Simulation summary

Cs3Sb2Br6Cl3 (P-3m1, no. 164), (10-10)-oriented surface by r²SCAN+rVV10 -> surface formation energy 0.2 J/m2
Fe2AlGe (Fm-3m, no. 225) by DFT-r2SCAN -> heat of formation 0.0 eV per atom
Cu3SF (P212121, no. 19) by r²SCAN+rVV10 -> heat of formation -0.6 eV per atom
TlAgSe (P21/m) by DFT-r2SCAN -> V/N 26 Å^3/atom; vs measured: TlAgSe (Pnma): volume = 25.11 Å³/atom (diffraction)
Ba3ScInN4 (P-1, no. 2) by DFT-r2SCAN -> heat of formation -0.9 eV per atom
Co2Pd3Zn4 (I4/mmm, no. 139), u: 6.6, double counting: fixed, bands: r2scan, kelvin: 600 by r²SCAN+DMFT at 600 K with U = 6.6 eV and a fixed double counting, paramagnetic -> paramagnetic DMFT band gap 0.0 eV, largest long-time local moment (z component, paramagnetic DMFT) 0.70 μB
ZrMn3Si8B48 (Pm) by DFT-r2SCAN -> ρ 2.95 g/cm^3, energy relative to competing phases 54 meV atom⁻¹, E_coh 5.91 eV per atom, total DOS at the Fermi energy 0.10 per eV per atom
Li3AlCrO5 (Pna21, no. 33) by r²SCAN+U -> elastic shear modulus 45 GPa, Young's modulus of elasticity 115 GPa
Co7TaO12 (P1, no. 1) by r²SCAN+U -> calculated band gap 0.9 eV
TaAu2 (I4/mmm, no. 139) by DFT-r2SCAN -> magnetization M 0.0 μB/atom
FeInHf2O6 (P21/c, no. 14) by r²SCAN+U -> V/N 13 Å^3/atom
Y3ScSi3 (R3c, no. 161) by DFT-r2SCAN -> heat of formation -0.8 eV per atom
V3Se4S2 (P-6m2, no. 187) by r²SCAN+rVV10 (remark: the magnetic order is undecided) -> max. atomic moment 1.01 μB, magnetization 0.00 T, modulus of the electron spin polarization P(E_F) 0.00 %, min(E_non-FM) − E_FM -2 meV per magnetic atom
MnPt2AsF3 (P-1) by r²SCAN+rVV10 -> heat of formation -1.7 eV per atom
ScHg2Sn (P4/mmm, no. 123) by r²SCAN+rVV10, quasi-harmonic to first order -> mean linear thermal expansion coefficient at 300 K from r2SCAN 21.8 ppm/°C, average Grüneisen parameter at 300 K (r2SCAN) 2.60, thermal pressure coefficient αK_T at 300 K calculated with r²SCAN 4.88 MPa/K
Mn2Ru2Al (I4/mmm) by DFT-r2SCAN -> ρ 8.34 g/cm^3, energy relative to competing phases 49 meV atom⁻¹, E_coh 4.89 eV per atom, total DOS at the Fermi energy 0.62 per eV per atom
Mg6As (Cmcm, no. 63) by DFT-r2SCAN -> magnetization M 0.0 μB/atom
SrNbO2 (I4/mmm) by DFT-r2SCAN -> ρ 5.81 g/cm^3, energy relative to competing phases 67 meV atom⁻¹, E_coh 6.10 eV per atom, total DOS at the Fermi energy 0.28 per eV per atom
GeSiN2S (C2, no. 5) by r²SCAN+rVV10 -> ρ 3.67 g/cm^3, energy relative to competing phases 72 meV atom⁻¹, E_coh 5.04 eV per atom
SrBi2O6 (P-31m, no. 162) by DFT-r2SCAN -> calculated band gap 1.8 eV; vs measured: optical gap = 2.0 eV (diffuse reflectance)
TiTcO4 (I41md, no. 109) by DFT-HSE06 -> calculated minimum direct energy gap 1.78 eV, ρ 5.45 g/cm^3, energy relative to competing phases 19 meV atom⁻¹
Ag12Au4Te7Se (R3, no. 146) by HSE06 with spin-orbit coupling -> HSE06 direct–fundamental gap difference including SOC 0.03 eV, HSE06 band gap reduction due to spin-orbit coupling 0.08 eV
Ba4CdScRuMoO12 (Pmmn, no. 59) by r²SCAN+U+rVV10 -> ρ 6.56 g/cm^3, energy relative to competing phases 4 meV atom⁻¹
WMo2O7 (P21, no. 4) by r²SCAN+rVV10 -> V/N 11 Å^3/atom
Ba2SrTi2S6 (I4/mmm) by DFT-HSE06 -> magnetization M 0.0 μB/atom
CuMnTeS (P3m1, no. 156) by DFT-r2SCAN -> ρ 5.00 g/cm^3, energy relative to competing phases 82 meV atom⁻¹, E_coh 3.61 eV per atom, total DOS at the Fermi energy 0.43 per eV per atom
Hf3Ti2Co2Pd13 (P4/mmm, no. 123) by DFT-r2SCAN (remark: the magnetic order is undecided) -> magnetization M 0.0 μB/atom
Cu2ZrRuO6 (C2/m, no. 12) by DFT-r2SCAN -> calculated band gap 0.0 eV
Ta4WFe (P4/mmm) by DFT-r2SCAN -> V/N 16 Å^3/atom
La2V2Ge3 (C2/m, no. 12) by DFT-r2SCAN -> heat of formation -0.7 eV per atom
Ti7Ge (C2/m) by DFT-r2SCAN -> magnetization M 0.0 μB/atom
Ti7Mn8Sn5 (P4/m) by DFT-r2SCAN -> V/N 17 Å^3/atom